HSE gives In2GaAsTe3 (Pmm2) a net magnetization of 0.00 Bohr magnetons per atom.
r²SCAN predicts that the barium yttrium silver oxide Ba2YAgO5 (P4/mmm) has a calculated Eg of 0.98 eV.
r²SCAN predicts that YIr2Si2 (P4/nmm) has a volume of 16.6 Å³ per atom. When it is measured, the volume is 16.12 Å³/atom (293 K, diffraction).
derived from a calculation of effective masses (r2SCAN on HSE06+D3's structure, without spin-orbit coupling) gives the gallium selenide GaSe (P-3m1) an avg. intralayer electron eff. mass of 0.15 m0.
r²SCAN gives ZrNbGe2Sb2 (P4mm) a density of 7.87 g/cm³, a formation energy ΔEcp relative to the most competing phases of 1 meV atom⁻¹, a cohesive energy of 4.67 eV per atom and a DOS at the Fermi level of 0.28 per eV per atom.
r2SCAN+rVV10 predicts that the sodium copper sulfide NaCu3S (P4/nmm) has a spin polarization P of the electric current (P < 0 for minority spin) of 0.0 %, a r.m.s. velocity on the Fermi surface of 5.66 10⁵ m/s, a minimum directional plasma frequency of 0.49 eV, a ρλ figure of merit of 34.0 10⁻¹⁶ Ω m², a ρλ figure of merit along the optimum axis of 23.1 10⁻¹⁶ Ω m² and a ρλ figure of merit along the least favorable axis of 684.2 10⁻¹⁶ Ω m².
HSE gives the barium neodymium zinc oxide BaNd2ZnO5 (I4/mcm) (remark: 4f levels left out) a calculated minimum vertical gap between the valence and conduction bands of 4.73 eV.
optB86b-vdW gives Ge2Sb2Se5 (P-3m1) a volume of 25.6 Å³ per atom.
r²SCAN gives TcPt8 (I4/mmm) a maximum local magnetic moment of 1.54 μ_B, a magnetization of 0.24 T, a spin polarization ratio at the Fermi energy (absolute value) of 22 % and an energy advantage of parallel spin alignment over the best alternative arrangement of 46 meV per magnetic atom.
PBEsol with the coupling to phonons gives the Zr-Zn-Ga compound ZrZnGa2 (P4/mmm) an electronic specific heat coefficient γ of 2.72 mJ/(mol K²).
r²SCAN gives the Na-Sr-Bi compound NaSrBi (P6_3/mmc) a net magnetization of 0.00 Bohr magnetons per atom.
r²SCAN predicts that Na4Nb3SbO12 (R3c) has a density of 4.82 g/cm³, a formation energy ΔEcp relative to the most competing phases of 8 meV atom⁻¹ and a cohesive energy of 5.51 eV per atom.
GGA-PBE gives the rhenium manganese boride ReMnB4 (P-6m2) a formation energy from the elements of -0.38 eV per atom.
r2SCAN+rVV10 predicts that La3YSnSe3 (Pm-3m) has a volume of 29.1 Å³ per atom.
HSE gives the rubidium scandium oxide RbScO2 (R-3m) a volume of 14.6 Å³ per atom. Experiment gives RbScO2 (P63/mmc) a volume of 14.63 Å³/atom (diffraction).
Boltzmann equation in r2SCAN gives ullmannite-type IrSbSe (P2_13) (temperature: 300) a lattice thermal conductivity (κxx + κyy + κzz)/3 at 300 K in r2SCAN of 16.2 W/mK.